{"compound": "MoW5", "space_group": "Cmmm, #65", "method": "PBE", "volume [Å³ per atom]": 16.1}
{"compound": "AgCuSnSe3", "space_group": "Cm, #8", "system": "under uniaxial strain of -0.75% in the [100] direction", "method": "PBE+D3", "volume [Å³ per atom]": 25.4}
{"compound": "Ti2HfCN2", "space_group": "P3m1, #156", "method": "PBE", "volume [Å³ per atom]": 10.6}
{"compound": "Ti4CN3", "space_group": "Pm-3m, #221", "system": "under uniaxial strain of -1% in the [110] direction", "method": "PET-OMat-S (machine-learned potential)", "volume [Å³ per atom]": 9.7}
{"compound": "Ta5NbRu6", "space_group": "C2/m", "system": "at 4 GPa", "method": "PET-OMAD-S (machine-learned potential)", "volume [Å³ per atom]": 15.2}
{"compound": "BaSrAl7Ge", "space_group": "P4mm, #99", "system": "+1% (001) biaxial strain", "method": "PET-OMat-S (machine-learned potential)", "volume [Å³ per atom]": 23.2}
{"compound": "InGa2AlO6", "space_group": "R3, #146", "method": "revTPSS", "volume [Å³ per atom]": 10.3}
{"compound": "PbSiP2", "space_group": "R3m, #160", "method": "rev-vdW-DF2", "volume [Å³ per atom]": 26.3}
{"compound": "Au2Ni3Sn2", "space_group": "Cm", "system": "-0.8% uniaxial strain along [010]", "method": "PET-OMat-S (machine-learned potential)", "volume [Å³ per atom]": 16.9}
{"compound": "AlNi", "space_group": "R-3m, #166", "method": "EAM (force field)", "volume [Å³ per atom]": 12.2, "experiment": "AlNi (Pm-3m): volume 11.96 Å³/atom (diffraction)"}
{"compound": "PbGe7", "space_group": "P3m1, #156", "method": "GFN1-xTB (tight binding)", "volume [Å³ per atom]": 26.2}
{"compound": "GaAl2BN4", "space_group": "Aem2, #39", "method": "PBE", "volume [Å³ per atom]": 9.6}
{"compound": "Ba3BPO3", "space_group": "P63/mmc, #194", "system": "+2% (0001) biaxial strain", "method": "PBE", "volume [Å³ per atom]": 23.9, "experiment": "unstrained Ba3BPO3 (P63/mmc): volume 22.13 Å³/atom (diffraction)"}
{"compound": "Sr2HfZrO6", "space_group": "P4/mmm, #123", "method": "LDA", "volume [Å³ per atom]": 13.6}
{"compound": "GaAl2BSb4", "space_group": "P3m1, #156", "method": "PET-MAD-S 1.6 (machine-learned potential)", "volume [Å³ per atom]": 26.4}
{"compound": "CO2 (carbon dioxide)", "space_group": "R32, #155", "method": "PBE", "volume [Å³ per atom]": 9.4, "experiment": "CO2 (Pa-3): volume 14.82 Å³/atom (150 K, diffraction)"}
{"compound": "Cd2SeTe", "space_group": "P-4m2, #115", "method": "Stillinger-Weber (force field)", "volume [Å³ per atom]": 30.7}
{"compound": "Pt5RuGe2Si", "space_group": "Pm, #6", "system": "-2% (100) biaxial strain", "method": "PET-OMat-S (machine-learned potential)", "volume [Å³ per atom]": 15.3}
{"compound": "Ca3SiGe5", "space_group": "R3, #146", "system": "-2.4% (0001) biaxial strain", "method": "PBE", "volume [Å³ per atom]": 22.8}
{"compound": "RhCo", "space_group": "R-3m, #166", "system": "+1.5% (0001) biaxial strain", "method": "PBE", "volume [Å³ per atom]": 13.1}
{"compound": "Hg2Zn2As2BrCl", "space_group": "P3m1, #156", "method": "PBEsol", "volume [Å³ per atom]": 26.3}
{"compound": "1T-nickel ditelluride", "method": "r²SCAN+rVV10", "volume [Å³ per atom]": 22.7, "experiment": "volume 22.94 Å³/atom (diffraction)"}
{"compound": "La4Y2O9", "space_group": "C2/m, #12", "system": "+1% (001) biaxial strain", "method": "MACE-MPA-0 (machine-learned potential)", "volume [Å³ per atom]": 15.8}
{"compound": "CrB-type vanadium monoboride", "space_group": "Cmcm, #63", "method": "PET-OMat-S (machine-learned potential)", "volume [Å³ per atom]": 9.1, "experiment": "volume 9.16 Å³/atom (295 K, diffraction)"}
{"compound": "AgNiPCl", "space_group": "R3m, #160", "method": "LDA", "volume [Å³ per atom]": 15.8}
{"compound": "Ga2AsBi", "space_group": "P-4m2, #115", "system": "at 1 GPa", "method": "r2SCAN", "volume [Å³ per atom]": 22.3}
{"compound": "L12 MnNi3", "space_group": "Pm-3m, #221", "method": "PBEsol", "volume [Å³ per atom]": 10.8, "experiment": "volume 11.60 Å³/atom (diffraction)"}
{"compound": "GaAl3O6", "space_group": "Cm", "method": "PBE", "volume [Å³ per atom]": 10.0}
{"compound": "Y3Au3Sb4", "space_group": "I-43d, #220", "system": "+2.4% (001) biaxial strain", "method": "PBEsol", "volume [Å³ per atom]": 24.2, "experiment": "unstrained Y3Au3Sb4 (I-43d): volume 23.66 Å³/atom (diffraction)"}
{"compound": "HfCrN2", "space_group": "P-6m2, #187", "method": "PBE", "volume [Å³ per atom]": 10.1}
{"compound": "CoCu2In", "space_group": "P4mm, #99", "method": "PET-OMat-S (machine-learned potential)", "volume [Å³ per atom]": 13.8}
{"compound": "Hf4ZrCN4", "space_group": "Imm2, #44", "system": "-0.8% (001) biaxial strain", "method": "MACE-MPA-0 (machine-learned potential)", "volume [Å³ per atom]": 11.8}